According to r2SCAN, LiZrRhGe (F-43m) (remark: doubtful: two programs disagree under PBEsol) has an orientationally averaged effective hole mass (harmonic average) of 0.885 m_e.
According to rVV10, trigonal Hf2TiSe3Te3 (P3m1, no. 156) (+4.5% uniaxial strain along [11-20]) has a mean density of states in a window of roughly ±0.2 eV centred on EF of 0.285 states/eV per atom, a strain-induced change in total energy of 12.86 meV atom⁻¹ and a longitudinal stress in uniaxial tension (+) or compression (−) of 3.270 GPa.
According to HSE06, tetragonal AuCuIn2S4 (I-4, no. 82) has a calculated minimum direct band gap of 0.912 eV and an orientationally averaged effective hole mass (harmonic average) of 0.414 m_e.
At the r2SCAN level, monoclinic Pb2Sn2HgSe5 (Cm, no. 8) (on the lattice of Pb2Sn2HgS5) shows a calculated minimum direct band gap of 0.422 eV.
At the PBEsol level, monoclinic LuScNb2O8 (Cm, no. 8) shows a static dielectric constant ε0 of 25.8.
According to PBEsol, trigonal Sr3STe2 (P-3m1, no. 164) has a mean atomic volume of 32.6 Å3/atom.
At the PBEsol level, L12 VIr3 shows a C44 of 288.6 GPa, a Poisson's ratio from the Hill-averaged bulk and shear moduli of 0.231, a polycrystalline longitudinal sound velocity of 5.932 km s⁻¹, a transverse sound velocity vt of the polycrystalline aggregate of 3.510 km s⁻¹ and a Debye temperature from elastic constants of 484.0 K.
According to HSE06, orthorhombic YAg2Si2 (Fmmm, no. 69) has a mean atomic volume of 18.4 Å3/atom.
At the PBEsol level, K4SeS3 (P3m1) shows an orientationally averaged effective hole mass (harmonic average) of 0.985 m_e, a Voigt–Reuss–Hill shear modulus of 10.25 GPa, a polycrystalline Young's modulus (Hill) of 25.71 GPa, a highest Gamma-point phonon wavenumber of the calculated cell of 451.5 cm-1, a mixing energy relative to KS and KSe in the P63/mmc structure of 5.248 meV atom⁻¹ and a Poisson's ratio from the Hill-averaged bulk and shear moduli of 0.254.
According to r2SCAN, cubic CsVP2 (Fd-3m, no. 227) has a mean atomic volume of 32.4 Å3/atom.
According to LDA, cubic ScZrW4 (F-43m, no. 216) has a mean atomic volume of 17.6 Å3/atom.
In experiments on unstrained MoNi4 (I4/m), the band gap is 0 eV (metallic, no gap). According to HISS, MoNi4 (I4/m) (-3% biaxial strain in the (001) plane) has a calculated bandgap energy of 0.00 eV.
At the r2SCAN level, trigonal CsPbGaCl6 (P312, no. 149) shows a lowest zone-center optical phonon frequency (negative if imaginary) of -35.25 cm-1, an ε∞ (isotropic average) of 2.752, a long-wavelength refractive index n∞ averaged over polarisation directions of 1.659 and an optical birefringence (extraordinary minus ordinary) of -0.163.
At the MACE-MPA-0 (machine-learned potential) level, cubic Ca4Ga6O13 (I-43m, no. 217) (on the lattice of Ca4Al6O13) shows a lowest zone-center optical phonon frequency (negative if imaginary) of -54.04 cm-1.
At the PBE0 level, monoclinic KSeAsS (Cc, no. 9) shows a compression modulus of 11 GPa.
At the HSE06 level, rhombohedral TiSi3C4 (R3m, no. 160) (remark: doubtful: it includes the strain energy of another functional's geometry) shows a formation energy of -0.23 eV atom⁻¹.